DFT results

## AlMg$_6$Sn (P4/mmm), +1.5% biaxial strain in the (100) plane
r2SCAN results
length of lattice vector c: 8.907 Å
ρ: 2.789 g/cm3
average nearest-neighbor distance: 3.079 Å
min. Mg–1NN distance: 3.064 Å
longest Mg–neighbour distance in the first coordination sphere: 3.207 Å
ε$_{zz}$ (z normal to the (100) plane): -1.136 %

## AgC$_2$Cs (P4$_2$/mmc)
HSE06 results
remark: doubtful: two programs disagree under PBEsol
length of lattice vector c: 8.951 Å
experiment: c = 8.528 Å

## Pt3Cu4 (R3m), -1.5% biaxial strain in the (10-10) plane
r2SCAN results
length of lattice vector c: 44.04 Å
ρ: 15.10 g/cm3
average nearest-neighbor distance: 2.550 Å
min. Pt–1NN distance: 2.607 Å
longest Pt–neighbour distance in the first coordination sphere: 2.873 Å
ε$_{zz}$ (z normal to the (10$\bar{1}$0) plane): 1.325 %

## ditantalum boride (I4/mcm), +3% uniaxial strain along [100]
r2SCAN results
length of lattice vector c: 4.828 Å
ρ: 14.89 g/cm3
average nearest-neighbor distance: 2.460 Å
min. Ta–1NN distance: 2.483 Å
longest Ta–neighbour distance in the first coordination sphere: 3.135 Å
average lateral strain: -0.593 %
experiment: unstrained Ta2B (CuAl2 type, I4/mcm): a = 5.778, c = 4.864 Å (X-ray diffraction); unstrained Ta2B (tetragonal, I4/mcm): density 15.21 g/cm³ (theoretical density)

## BaIrRhSi$_2$ (I$\bar{4}$m2)
r2SCAN results
remark: doubtful
length of lattice vector c: 12.14 Å

## Nb5W4Co (P4/mmm), +1.5% biaxial strain in the (100) plane
r2SCAN results
remark: not the ground state; doubtful
length of lattice vector c: 16.09 Å
ρ: 12.57 g/cm3
average nearest-neighbor distance: 2.775 Å
min. W–1NN distance: 2.778 Å
longest W–neighbour distance in the first coordination sphere: 3.307 Å
ε$_{zz}$ (z normal to the (100) plane): -1.202 %

## AgAlMg$_2$Te$_4$ (I$\bar{4}$2m), -0.5% biaxial strain in the (100) plane
HSE06 results
length of lattice vector c: 12.41 Å
ρ: 4.483 g/cm3
average nearest-neighbor distance: 2.690 Å
min. Te–1NN distance: 2.624 Å
longest Te–neighbour distance in the first coordination sphere: 2.828 Å
ε$_{zz}$ (z normal to the (100) plane): 0.643 %

## Cu$_2$O$_2$Sr (I4$_1$/amd), +1% biaxial strain in the (100) plane
HSE06 results
length of lattice vector c: 9.932 Å
ρ: 5.453 g/cm3
average nearest-neighbor distance: 1.976 Å
min. O–1NN distance: 1.848 Å
longest O–neighbour distance in the first coordination sphere: 1.855 Å
ε$_{zz}$ (z normal to the (100) plane): -0.962 %
experiment: unstrained Cu2O2Sr (I41/amd): a = 5.48, c = 9.82 Å, density 5.51 g/cm³ (single crystal, direct density measurement)

## 2H-tantalum(IV) selenide, -2.4% uniaxial strain along [1-100]
r2SCAN+D3(BJ) results
length of lattice vector c: 13.00 Å
ρ: 8.541 g/cm3
average nearest-neighbor distance: 2.570 Å
min. Se–1NN distance: 2.570 Å
longest Se–neighbour distance in the first coordination sphere: 2.593 Å
average lateral strain: 0.552 %
experiment: unstrained TaSe2 (2H hexagonal, P63/mmc): c = 12.7 Å (300 K); unstrained TaSe2 (2H, P63/mmc): density 8.669 g/cm³

## ordered RuSi$_{0.75}$Ge$_{0.25}$ (R3), +2.4% uniaxial strain along [1-100]
HSE06 results
length of lattice vector c: 8.211 Å
ρ: 8.758 g/cm3
average nearest-neighbor distance: 2.384 Å
min. Ge–1NN distance: 2.401 Å
longest Ge–neighbour distance in the first coordination sphere: 3.009 Å
average lateral strain: -0.621 %

## Co2ZrSi2 (I4/mmm), +1.5% biaxial strain in the (100) plane
r2SCAN results
length of lattice vector c: 9.744 Å
ρ: 6.510 g/cm3
average nearest-neighbor distance: 2.362 Å
min. Co–1NN distance: 2.229 Å
longest Co–neighbour distance in the first coordination sphere: 2.249 Å
ε$_{zz}$ (z normal to the (100) plane): -1.089 %

## NbS (P-6m2), +2% biaxial strain in the (10-10) plane
r2SCAN results
length of lattice vector c: 3.379 Å
ρ: 6.477 g/cm3
average nearest-neighbor distance: 2.539 Å
min. Nb–1NN distance: 2.539 Å
longest Nb–neighbour distance in the first coordination sphere: 2.557 Å
ε$_{zz}$ (z normal to the (10$\bar{1}$0) plane): -1.481 %
experiment: unstrained NbS (WC type, P-6m2): a = 3.32, c = 3.23 Å (S-poor, in equilibrium with Nb, X-ray powder diffraction)

## Mn4Cu3Al (Immm)
r2SCAN results
remark: doubtful
length of lattice vector c: 11.30 Å

## C40 titanium disilicide (P6$_2$22), -1% biaxial strain in the (10-10) plane
r2SCAN results
length of lattice vector c: 6.497 Å
ρ: 4.191 g/cm3
average nearest-neighbor distance: 2.543 Å
min. Si–1NN distance: 2.532 Å
longest Si–neighbour distance in the first coordination sphere: 2.772 Å
ε$_{zz}$ (z normal to the (10$\bar{1}$0) plane): 0.290 %
experiment: TiSi2 (P6422): a = 4.71, c = 6.53 Å (film, convergent-beam electron diffraction with pattern matching); unstrained TiSi2 (orthorhombic, pseudo-tetragonal): density 3.85 g/cm³ (X-ray density)

## ordered Sn$_{0.5}$Ge$_{3.5}$C (I$\bar{4}$m2), +1.5% uniaxial strain along [100]
r2SCAN results
length of lattice vector c: 27.44 Å
ρ: 5.619 g/cm3
average nearest-neighbor distance: 2.259 Å
min. Ge–1NN distance: 2.126 Å
longest Ge–neighbour distance in the first coordination sphere: 2.401 Å
average lateral strain: -0.510 %

## FePdS$_2$ (P$\bar{6}$m2), at 16 GPa
PBEsol results
remark: doubtful
length of lattice vector c: 7.192 Å
average nearest-neighbor distance: 2.185 Å